crystal  space group  case  method  remark  result  experiment
rhombohedral Al5GaN5Sb  R3, no. 146  -  SG4  -  hole conductivity effective mass (directional harmonic mean) 0.839 m_0  -
trigonal BaCd2O3  P-3m1, no. 164  -  DFT-PBEsol  without LO-TO splitting  ω_max(Γ) 433 cm^-1  -
cubic AsKNaRb  F-43m, no. 216  -  AM05  -  lowest zone-centre optic mode frequency (negative when imaginary) 18.10 cm^-1  -
monoclinic Bi2CuO6Re  C2/m, no. 12  -  DFT-PBEsol  -  calculated bandgap 0.00 eV  -
orthorhombic Ag2GeHgS2Se2  Fmm2, no. 42  -  DFT (r2SCAN)  doubtful: the gap is so narrow that the bands may be inverted  hole conductivity effective mass (directional harmonic mean) 0.141 m_0  -
hexagonal PTiV  P-62m, no. 189  -  DFT (LDA)  -  mean density of states in a window of roughly ±0.2 eV centred on E_F 1.253 states/eV per atom  -
orthorhombic CdCu2S2Se2Ti  Fmm2, no. 42  in the Cu2ZnTiS2Se2 lattice  hybrid DFT (HSE06)  -  mean nearest-neighbour distance 2.319 Å; average Cd-site bond length (4 nearest neighbors) 2.550 Å  -
orthorhombic Pd2YZr  Amm2, no. 38  -  hybrid DFT (HSE06)  -  calculated bandgap 0.00 eV  -
orthorhombic AlAuPdZr  Imm2, no. 44  -  DFT-PBEsol  -  mean density of states in a window of roughly ±0.4 eV centred on E_F 0.455 states/eV per atom; ω_max(Γ) of the simulation cell 241.2 cm^-1  -
orthorhombic ordered Sc0.5Al0.5N  Pmc2_1, no. 26  +1.5% uniaxial deformation along [010], cell otherwise fixed  DFT-PBEsol  doubtful  calculated bandgap 1.59 eV  -
tetragonal Ni2Si3Ta  P-4m2, no. 115  -  DFT (r2SCAN)  -  density 7.474 g/cc; mean nearest-neighbour distance 2.386 Å; lattice constant a 3.882 Å; cell length c 5.640 Å; average Ta-site bond length (4 nearest neighbors) 2.442 Å  -
tetragonal BInTaTi2  P4/mmm, no. 123  -  AM05  -  formation energy -0.29 eV per atom  -
rhombohedral ordered Ba0.5Sr0.5Cl2  R-3m, no. 166  -  hybrid DFT (HSE06)  -  formation energy -2.73 eV per atom  -
tetragonal gold  I4/mmm, no. 139  -  N12  -  cell volume per atom 17.5 A^3/atom  Au (Fm-3m): volume = 16.88 Å³/atom (293 K, diffraction)
HfAs  R3m  -  DFT-PBEsol  -  bulk resistivity × MFP, c direction 80.58 10⁻¹⁶ Ω m²  -
trigonal CaSe3Zn2  P3m1, no. 156  -  DFT-PBEsol  -  calculated bandgap 1.26 eV  -